Crystal  Symmetry  Functional  Enthalpy of formation [eV/atom]  experimental value
orthorhombic Na2AgHgCl5  Cmc21  r²SCAN+rVV10  -1.34  -
RhPd2Al3  P4/mmm  DFT-r2SCAN  -0.97  -
Ba5Ag3  P4/ncc  DFT-r2SCAN  -0.18  -
K2C2O4  Pbam  DFT-r2SCAN  -1.68  formation enthalpy = -1347 kJ/mol (powder, 298.15 K, solution calorimetry)
monoclinic NpKCsS$_{3}$  No. 15  r²SCAN+rVV10  -1.64  -
Sr2RuRh3Si4  P-4m2  DFT-r2SCAN  -0.93  -
tetragonal Pd$_{9}$Ta$_{2}$Mg  No. 123  DFT-r2SCAN  -0.52  -
triclinic AuPtF$_{6}$  No. 2  DFT-r2SCAN  -1.31  -
triclinic C$_{15}$H$_{17}$Cl$_{2}$NO$_{2}$  No. 2  r²SCAN+rVV10  -0.19  -
rhombohedral TlFeC$_{2}$O$_{6}$  No. 148  r²SCAN+U  -1.51  -
orthorhombic NbMnTe$_{2}$  No. 64  r²SCAN+rVV10  -0.45  -
tetragonal InRu$_{3}$Nb$_{2}$  No. 123  DFT-r2SCAN  -0.30  -
Cs3Dy3PaS8  R-3m  r²SCAN+rVV10  -2.13  -
orthorhombic Ga$_{2}$CaGe  No. 62  DFT-r2SCAN  -0.39  -
tetragonal Pd$_{2}$ZrLa  No. 123  DFT-r2SCAN  -0.68  -
tetragonal Zn$_{3}$CuPd$_{2}$  No. 123  DFT-r2SCAN  -0.42  -
monoclinic Pu$_{2}$ThNa$_{3}$Se$_{6}$  No. 12  r²SCAN+rVV10  -1.78  -
tetragonal Pt$_{6}$CoCr  No. 123  DFT-r2SCAN  -0.23  -
tetragonal Au$_{2}$NiTa  No. 99  DFT-r2SCAN  -0.07  -
orthorhombic ZnPt$_{3}$Ni$_{4}$  No. 51  DFT-r2SCAN  -0.18  -
orthorhombic HgTl$_{2}$Cl$_{3}$F  No. 71  r²SCAN+rVV10  -1.21  -
Ag4OF2  I4/mmm  DFT-r2SCAN  -0.66  -
monoclinic CoMgGe$_{2}$O$_{6}$  No. 14  r²SCAN+U  -2.05  -
monoclinic FrNH$_{2}$  No. 11  DFT-r2SCAN  -0.36  -
tetragonal Ga$_{2}$V$_{4}$N  No. 141  DFT-r2SCAN  -0.57  -
rhombohedral BiNaSe$_{2}$  No. 166  r²SCAN+rVV10  -0.86  -
rhombohedral ZnLa$_{3}$N  No. 167  r²SCAN+rVV10  -0.82  -
Co7Ge3  C2/m  DFT-r2SCAN  0.01  -
C10H18O4S2  P21/c  r²SCAN+rVV10  -0.25  -
monoclinic SbF$_{5}$  No. 15  r²SCAN+rVV10  -2.43  -
orthorhombic Rh$_{5}$RuY$_{6}$  No. 65  DFT-r2SCAN  -0.79  -
cubic In$_{2}$Zr$_{6}$H  No. 225  DFT-r2SCAN  -0.37  -